Computed values

PBEsol predicts that Ag6NBr3 in Fm-3m has a volume of 21.3 Å³/atom.
rVV10 gives protactinium oxytribromide (PaOBr3) in C2/m, no. 12 a volume of 29.0 Å³/atom. In experiments on it, the volume is 27.98 Å³/atom (diffraction).
PBEsol predicts that vanadium dioxide (VO2) in I4/mmm, no. 139 has a volume of 23.1 Å³/atom. Measurements on VO2 (P21/c) find a volume of 9.79 Å³/atom (diffraction).
LDA gives Zr3Mo3GaSn in R3 a volume of 17.5 Å³/atom.
r²SCAN gives Hg3SSeTe in P3m1, no. 156 a volume of 30.2 Å³/atom.
PBE predicts that germania (GeO2) in I4_1/amd, no. 141 has a volume of 10.9 Å³/atom. Experimentally, GeO2 (P42/mnm) has a volume of 9.22 Å³/atom (diffraction).
PBE predicts that ordered Ga0.5Al0.5As in C222, no. 21 (biaxial ε∥ = -1.5%, (010) plane) has a volume of 23.4 Å³/atom.
PET-OMat-S (machine-learned potential) predicts that CaMgNH in C2, no. 5 has a volume of 13.4 Å³/atom.
PBE gives Ti2MnIr in P4/mmm, no. 123 a volume of 14.0 Å³/atom.
PET-OMAD-S (machine-learned potential) predicts that SnSi2 in I-4m2, no. 119 has a volume of 24.4 Å³/atom.
rigid-ion Morse (force field) predicts that ordered Ba0.5Ca0.5TiO3 in Pmm2, no. 25 (remark: doubtful) has a volume of 12.1 Å³/atom.
PBE gives beta-lithium aluminide (under 8 GPa) a volume of 14.2 Å³/atom.
PBEsol gives Ti2W5 in Fmmm, no. 69 a volume of 15.7 Å³/atom.
PBEsol predicts that Fe4Co3Ni in Pmm2, no. 25 (biaxial ε∥ = +1%, (010) plane) has a volume of 11.0 Å³/atom.
PBEsol gives sodium germanate (Na2GeO3) in Cmc2_1, no. 36 (under 15 GPa) a volume of 11.7 Å³/atom. In experiments on Na2GeO3 (Cmc21) at ambient pressure, the volume is 13.83 Å³/atom (diffraction).
r²SCAN gives Na12Au2CuAgO8 in Amm2, no. 38 a volume of 17.5 Å³/atom.
PBE predicts that silica (SiO2) in Cc, no. 9 has a volume of 15.8 Å³/atom. Experiment gives it a volume of 14.74 Å³/atom (diffraction).
LDA gives simple cubic bismuth in Pm-3m, no. 221 a volume of 32.8 Å³/atom. In experiments on Bi (R-3m), the volume is 35.39 Å³/atom (diffraction).
PBE predicts that Ag2CuClBr2 in P3m1, no. 156 has a volume of 22.1 Å³/atom.
PBEsol predicts that KBiHf2O6 in Amm2, no. 38 has a volume of 13.9 Å³/atom.
PBEsol predicts that cubic calcium zirconate has a volume of 13.8 Å³/atom. Measurements on it find a volume of 12.99 Å³/atom (diffraction).
r²SCAN gives Sn2Pb5Si in R3m, no. 160 a volume of 37.3 Å³/atom.
PBE gives zuktamrurite (iron diphosphide) a volume of 12.7 Å³/atom.
PET-OMat-S (machine-learned potential) predicts that tetragonal tungsten disilicide (+1% uniaxial deformation along [001]) has a volume of 13.8 Å³/atom. Measurements on unstrained WSi2 (I4/mmm) find a volume of 13.48 Å³/atom (diffraction).
r²SCAN gives SnSb2O6 in R3, no. 146 (ordered R3 structure with 50% unlike-atom pairs) a volume of 14.9 Å³/atom.
PBE predicts that wurtzite GaSb in P63mc has a volume of 30.0 Å³/atom.
r2SCAN+rVV10 gives FeSi-type cobalt monogermanide (under 2 GPa) a volume of 11.8 Å³/atom.
PBEsol predicts that CaZnO2 in I4_1/amd, no. 141 has a volume of 11.7 Å³/atom.
PBE gives rutile-type zirconium dioxide in P4_2/mnm, no. 136 a volume of 13.1 Å³/atom. In the lab, ZrO2 (P21/c) shows a volume of 11.88 Å³/atom (diffraction).
PET-OMat-S (machine-learned potential) gives Ti2PtAl5 in P2 a volume of 15.9 Å³/atom.
r²SCAN predicts that Ni4B3 in Pnma (-2% biaxial strain in the (001) plane) has a volume of 8.0 Å³/atom. Experiment gives unstrained Ni4B3 (Pnma) a volume of 8.36 Å³/atom (diffraction).
PBEsol gives ZrHfCN in R3m, no. 160 a volume of 12.0 Å³/atom.